YScF6 in Fm-3m by DFT (LDA) (remark: without LO-TO splitting) → highest phonon wavenumber at q = 0 (without LO–TO splitting) 637 1/cm
La4Te3SeS2 in Pm by DFT (LDA) → harmonic mean of the directional hole effective masses 0.908 m₀
tetragonal FeCo<sub>4</sub>Al<sub>3</sub> in No. 123 by DFT-PBEsol → polycrystalline shear wave velocity 4.006 km/s, θ<sub>D</sub> from elastic constants 592.3 K
monoclinic Rb<sub>2</sub>HSeI in No. 11 by DFT-r2SCAN → ε<sub>s</sub> 5.3
monoclinic La<sub>2</sub>ScZrP<sub>4</sub> in No. 10, at the lattice parameters of Y<sub>2</sub>ScZrP<sub>4</sub> by rev-vdW-DF2 → N(E) within ~0.2 eV of E<sub>F</sub> 0.242 states/eV per atom
rhombohedral ordered Cd<sub>0.8</sub>Zn<sub>0.2</sub>Se in No. 166, at the lattice parameters of Mg<sub>4</sub>ZnSe<sub>5</sub> by OFR2 → N(E) within ~0.2 eV of E<sub>F</sub> 0.258 states/eV per atom
tetragonal NbPtCu<sub>2</sub> in No. 123 by DFT-r2SCAN → N(E) within ~0.2 eV of E<sub>F</sub> 1.071 states/eV per atom, average v<sub>F</sub> 3.290 10⁵ m/s
HgZnPb2As4 in I-4 by DFT-HSE06 → N(E) within ~0.2 eV of E<sub>F</sub> 0.022 states/eV per atom
trigonal TiZr<sub>2</sub>S<sub>3</sub>Se<sub>3</sub> in No. 156 by HSE06+D3(BJ) → calculated smallest direct gap 1.095 eV
rhombohedral Al<sub>2</sub>NP in No. 160, -3% equibiaxial strain in (0001) by DFT-PBEsol → lowest zone-center optical phonon frequency (negative if imaginary) 144.3 1/cm
orthorhombic NbW<sub>3</sub>Si<sub>8</sub> in No. 47 by DFT-PBEsol → enthalpy of formation -0.48 eV atom⁻¹
La4Ni3PtSi4 in C2 by DFT-PBEsol → enthalpy of formation -0.84 eV atom⁻¹
tetragonal CuAl<sub>7</sub> in No. 123 by BEEF-vdW → average volume per atom 15.7 Å3/atom
SrCaNI in P63mc by DFT-PBEsol (remark: doubtful) → harmonic mean of the directional hole effective masses 5.945 m₀
Lu2ZnIn in I4/mmm by PET-OMat-S (machine-learned potential) → average volume per atom 23.3 Å3/atom
cubic NbIrCuAl in No. 216 by optB88-vdW → N(E) within ~0.2 eV of E<sub>F</sub> 0.212 states/eV per atom, average v<sub>F</sub> 1.658 10⁵ m/s, Hill-averaged shear modulus G<sub>H</sub> 27.18 GPa, VRH Young's modulus 77.91 GPa, second-order elastic constant C<sub>11</sub> 199.4 GPa, second-order elastic constant C<sub>12</sub> 192.6 GPa
orthorhombic HgBe<sub>3</sub>S<sub>2</sub>Se<sub>2</sub> in No. 25 by DFT-HSE06 → calculated smallest direct gap 2.459 eV
orthorhombic Sr<sub>6</sub>Mg<sub>3</sub>ZnCu<sub>2</sub> in No. 65 by DFT-HSE06 → calculated energy band gap 0.00 eV
orthorhombic ordered Sn<sub>0.5</sub>Si<sub>2.5</sub>C in No. 38 by DFT-PBEsol (remark: without LO-TO splitting) → highest phonon wavenumber at q = 0 (without LO–TO splitting) 743 1/cm
TeO2 in Fdd2 by DFT-r2SCAN (remark: doubtful: it relaxed to a cell whose proportions differ from the given one's by over 8%) → average volume per atom 15.8 Å3/atom [measured: TeO2 (P41212): volume = 14.70 Å³/atom (diffraction)]
tetragonal NaRbS in No. 131 by PET-OMAD-S (machine-learned potential) (remark: doubtful: the cell is unstable against strain in DFT) → second-order elastic constant C<sub>11</sub> 33.30 GPa, second-order elastic constant C<sub>12</sub> 20.69 GPa, second-order elastic constant C<sub>13</sub> 12.65 GPa, second-order elastic constant C<sub>33</sub> 37.78 GPa, second-order elastic constant C<sub>44</sub> -5.88 GPa
tetragonal PtTiCuAl in No. 131 by DFT-HSE06 → total magnetic moment per atom 0.25 μB per atom
trigonal TiSnPtSe<sub>6</sub> in No. 156 by rVV10 → N(E) within ~0.2 eV of E<sub>F</sub> 0.263 states/eV per atom
NbSi in Pm-3m by PBEsol+DMFT → calculated energy band gap 0.00 eV
hexagonal NaCaLuH<sub>6</sub> in No. 174 by PET-OMat-S (machine-learned potential) → Hill-averaged shear modulus G<sub>H</sub> 38.82 GPa, VRH Young's modulus 93.02 GPa, second-order elastic constant C<sub>11</sub> 94.07 GPa, second-order elastic constant C<sub>12</sub> 26.83 GPa, second-order elastic constant C<sub>13</sub> 23.03 GPa, second-order elastic constant C<sub>33</sub> 131.9 GPa
tetragonal CaZnPN in No. 129 by HSE03 → calculated energy band gap 0.00 eV
HfNbO4 in I41md, No. 109 by DFT-HSE06 → enthalpy of formation -3.00 eV atom⁻¹
tetragonal ScLa<sub>2</sub>Y in No. 119 by mBEEF → enthalpy of formation 0.07 eV atom⁻¹
orthorhombic Nb<sub>3</sub>WSn<sub>2</sub> in No. 38 by DFT-HSE06 → calculated energy band gap 0.00 eV
monoclinic MoO<sub>2</sub>I<sub>2</sub> in No. 15 by DFT-HSE06 (remark: doubtful) → calculated energy band gap 0.24 eV
monoclinic ordered WS<sub>1.5</sub>Te<sub>0.5</sub> in No. 6 by PET-MAD-S 1.6+D3(BJ) (machine-learned potential) → frequency of the highest optical mode at Γ in the computed cell 409.6 1/cm
tetragonal K<sub>5</sub>PS in No. 123 by evGW@r2SCAN → calculated energy band gap 1.94 eV